Computed values

Q: What does PBEsol-1/2 give for InF3 [R-3c] (on the r2SCAN structure)?
A: The calculated min. direct gap is 7.00 eV.
When InF3 (R-3c) is measured, the band gap is 8.2 eV.

Q: What does r²SCAN0 give for double perovskite Sr2AlNbO6?
A: The calculated min. direct gap is 5.73 eV.

Q: What does HSE06, corrected for spin-orbit coupling give for AgBiP2S6 [P-1] (remark: it relaxed far from the starting structure)?
A: The calculated min. direct gap is 1.94 eV.
Experimentally, AgBiP2S6 (P-1) has a band gap of 1.7 eV (powder, 295 K, diffuse reflectance).

Task: estimate the vdW-DF-cx result for monoclinic Bi2CdS4 [C2/m].
Answer: calculated min. direct gap 1.37 eV

Q: What does B3LYP give for TlHgCl3 [Pnma] (on the r2SCAN+rVV10 structure) (remark: it relaxed far from the starting structure)?
A: The calculated min. direct gap is 3.81 eV.
Experimentally, it has a band gap of 2.74 eV (single crystal, 292 K, optical absorption edge).

Q: What does HSE06 with spin-orbit coupling give for rhombohedral Zn2GeO4 (r2SCAN-optimized structure)?
A: The calculated min. direct gap is 4.07 eV.
Measurements on it find a band gap of 4.9 eV (300 K).

Task: estimate the B3LYP result for orthorhombic Sr2(VO)3(SeO3)5 [Pnma].
Answer: calculated min. direct gap 4.18 eV

Q: What does r²SCANh give for orthorhombic Li2SiO3 [Cmc21] (r2SCAN-optimized structure)?
A: The calculated min. direct gap is 7.28 eV.

Task: estimate the r²SCANh result for monoclinic GdCd4O(BO3)3 [Cm] (r2SCAN-optimized structure).
Answer: calculated min. direct gap 3.57 eV

Task: estimate the LAK result for ZnCr2O4 [Fd-3m] (on the r2SCAN+U structure).
Answer: calculated min. direct gap 3.04 eV

Task: estimate the DD-RSH-CAM with spin-orbit coupling result for wolframite-type MgWO4 [P2/c] (on the r2SCAN structure).
Answer: calculated min. direct gap 6.24 eV
When it is measured, the band gap is 4.06 eV (wolframite, monoclinic).

Q: What does r²SCAN0 give for tetragonal BeSO4 [I-4]?
A: The calculated min. direct gap is 10.61 eV.

Q: What does G0W0 from r²SCAN, plus r²SCAN's shift by spin-orbit coupling give for Na3WO4Cl [P4/nmm] (on the r2SCAN structure)?
A: The calculated min. direct gap is 7.72 eV.

Task: estimate the HSE06+D3 result for monoclinic Zn2MoO4(SeO3) [P21] (remark: D3 may have made this false).
Answer: calculated min. direct gap 5.43 eV

Q: What does PBE0 give for monoclinic KCu3S2 [C2/m] (r2SCAN-optimized structure)?
A: The calculated min. direct gap is 2.30 eV.
When KCu3S2 (C2/m) is measured, the band gap is 1.46 eV (powder, UV-vis absorption).

Task: estimate the LAK result for hexagonal CdSe.
Answer: calculated min. direct gap 1.27 eV
Experiment gives it a band gap of 1.74 eV (300 K).